Calculated properties

| Crystal | Symmetry | System | Method | Remark | Result | observed |
|---|---|---|---|---|---|---|
| Pb2WTiO6 | C2/m | - | DFT-HSE06 | - | lowest optical phonon at the zone centre (negative if imaginary) 30.51 cm⁻¹ | - |
| Cd2CoSn | P63/mmc | - | DFT-PBEsol | - | density 9.107 g/cm³; mean distance to the nearest neighbour 2.669 Å; lattice constant a 4.398 Å; lattice constant c 8.762 Å; mean distance from the Cd site to its 11 nearest neighbours 2.942 Å | - |
| Ti3Ru | Fm-3m | at a pressure of 7.5 GPa | DFT-r2SCAN | - | lattice constant a 6.226 Å; density 6.734 g/cm³; mean distance to the nearest neighbour 2.696 Å; shortest distance from Ti to its first shell of neighbours 2.696 Å; longest distance from Ti to its first shell of neighbours 2.696 Å; change in volume -4.328 % | - |
| Cu3NbTe4 | I-42m | - | DFT-HSE06 | - | formation energy -0.21 eV per atom | - |
| PbCdSnTe3 | P3m1 | +1.2% (0001) biaxial strain | DFT-HSE06 | - | calculated band gap 0.35 eV | - |
| W2Ru5 | R-3m | +2.4% biaxial strain in the (0001) plane | r²SCAN+SOC | - | density of states within about 0.2 eV of the Fermi level 1.091 states/eV per atom | - |
| PdZnO2 | R-3m | shear strain of +5.4% between the [1-100] and [0001] directions | MACE-MPA-0 (machine-learned potential) | - | energy relative to the unstrained cell 2.912 meV/atom; shear stress 1.417 GPa | - |
| Ca6SnSiO2 | P4/mmm | under biaxial strain of +2.4% in the (110) plane, other dimensions fixed | WC | - | calculated band gap 0.00 eV | - |
| C10H10O4Te2 | P-1 | - | rVV10 | - | lowest optical phonon at the zone centre (negative if imaginary) 52.24 cm⁻¹ | - |
| Ti8MnWCo2 | C2/m | shear strain of +3% between the [100] and [010] directions | SevenNet-l3i5 (machine-learned potential) | - | energy relative to the unstrained cell 1.829 meV/atom; shear stress 1.315 GPa | - |
| Ba4SnGe3O12 | P1 | -2% (001) biaxial strain | DFT-PBEsol | - | volume 16.7 Å³ per atom | - |
| La3Ag3Si2Ge | P-62m | - | DFT-r2SCAN | without LO-TO splitting | highest zone-center phonon 247 cm⁻¹ | - |
| CeGd2In3 | P4/mmm | - | DFT (LDA) | - | magnetic moment 2.52 μB per atom | - |
| GeS2 | P3121 | - | DFT-r2SCAN | - | volume 23.3 Å³ per atom | GeS2 (I-42d): volume = 22.88 Å³/atom (diffraction) |
| Sn2GeSe6 | - | 2D slab, ε_biax = +1% in plane | PBEsol+D3(BJ) | - | energy relative to the unstrained cell 2.103 meV/atom; mean in-plane stress, positive in tension 0.875 N/m | - |
| BaAuSeF | P4/nmm | - | vdW-DF3-opt1 | - | lowest optical phonon at the zone centre (negative if imaginary) -60.23 cm⁻¹ | - |